DFT results

Li2TiN2 [P-3m1] by r2SCAN meta-GGA -> V/N 8.8 Å^3/atom
Ni$_{2}$Y$_{2}$Te [P-6m2, No. 187], biaxially strained by +1% in the (0001) plane by HSE06 hybrid DFT -> V/N 22.5 Å^3/atom
Au$_{8}$TiTa [Cmmm, No. 65] by HISS -> V/N 17.3 Å^3/atom
Cu4Si [Im-3m] by HISS -> V/N 15.4 Å^3/atom
Cu$_{5}$Ti [Cmmm, No. 65] by HSE06 hybrid DFT -> V/N 12.8 Å^3/atom
YLaO$_{2}$Te [I4mm, No. 107] by r2SCAN meta-GGA -> V/N 20.8 Å^3/atom
GaAg$_{2}$BSeS$_{3}$ [P1, No. 1] by DFT (PBEsol) -> V/N 18.9 Å^3/atom
Al$_{2}$BaO$_{4}$ [Ama2, No. 40] by MACE-MPA-0 (machine-learned potential) -> V/N 15.5 Å^3/atom [measured: Al2BaO4 (P6322): volume = 14.88 Å³/atom (diffraction)]
AlInMg$_{2}$Sr [I4mm, No. 107] by SCAN -> V/N 26.5 Å^3/atom
Pt3TeSSe4 [P3m1, #156], -1% isotropic strain within the (0001) plane by r2SCAN+D3(BJ) -> V/N 21.2 Å^3/atom
MoRe$_{2}$Ti [Fm-3m, No. 225] by DFT (PBEsol) -> V/N 14.8 Å^3/atom
InAu$_{3}$Sc$_{4}$ [R-3m, No. 166], at p = 3 GPa by HSE06 hybrid DFT -> V/N 19.6 Å^3/atom
CaB$_{2}$Se$_{4}$ [Cccm, No. 66] by SevenNet-0 (machine-learned potential) -> V/N 21.4 Å^3/atom
TlCd$_{2}$AgSe$_{4}$ [I-42m, No. 121] by optB88-vdW -> V/N 30.5 Å^3/atom
ScSbO3 [R3m] by r2SCAN meta-GGA -> V/N 14.9 Å^3/atom
MnFr$_{2}$I$_{2}$Cl$_{4}$ [I4/mmm, No. 139] by HISS -> V/N 35.1 Å^3/atom
CuMoV$_{2}$ [P4/mmm, No. 123] by r2SCAN+SOC -> V/N 13.4 Å^3/atom
TaIr2Cu [I4/mmm], +1.6% biaxial strain in the (001) plane by DFT (PBEsol) -> V/N 14.4 Å^3/atom
V4LiCuC2 [P-6m2] by SOGGA11 -> V/N 12.6 Å^3/atom
Zn$_{5}$MgS$_{3}$Te$_{3}$ [P3m1, No. 156] by PET-OMAD-S (machine-learned potential) -> V/N 24.1 Å^3/atom
GaIn$_{4}$P$_{2}$Sb$_{3}$ [R3m, No. 160], biaxially strained by -2% in the (0001) plane by r2SCAN meta-GGA -> V/N 29.2 Å^3/atom
Ruddlesden-Popper TiSr$_{2}$O$_{4}$ [I4/mmm, No. 139] by vdW-DF-cx -> V/N 13.6 Å^3/atom [measured: volume = 13.58 Å³/atom (diffraction)]
orthorhombic SnPd by DFT (PBEsol) -> V/N 19.0 Å^3/atom [measured: volume = 18.74 Å³/atom (diffraction)]
Ta5Rh2 [I4/mmm] by SevenNet-0 (machine-learned potential) -> V/N 17.3 Å^3/atom
InGeI2Br [Cm] by HISS -> V/N 37.4 Å^3/atom
TiS [P-6m2, No. 187] by r2SCAN meta-GGA -> V/N 14.8 Å^3/atom [measured: TiS (R-3m): volume = 14.86 Å³/atom (diffraction)]
AlTlCu$_{2}$Se$_{2}$S$_{2}$ [P1, No. 1] by HSEsol -> V/N 21.3 Å^3/atom
Sr$_{2}$SiO$_{4}$ [Fddd, No. 70] by PBE0+SOC -> V/N 15.1 Å^3/atom
GeSi$_{5}$ [I-4m2, No. 119], -0.8% uniaxial deformation along [001] by r2SCAN meta-GGA -> V/N 20.4 Å^3/atom
Ir$_{4}$Cu$_{3}$Si$_{2}$ [P-3m1, No. 164] by HSE06 hybrid DFT -> V/N 12.6 Å^3/atom
Cd5Cu [P4/mmm] by DFT (PBEsol) -> V/N 19.0 Å^3/atom
stannite SnCdCu$_{2}$S$_{4}$ [I-42m, No. 121] by HSE06 hybrid DFT -> V/N 21.5 Å^3/atom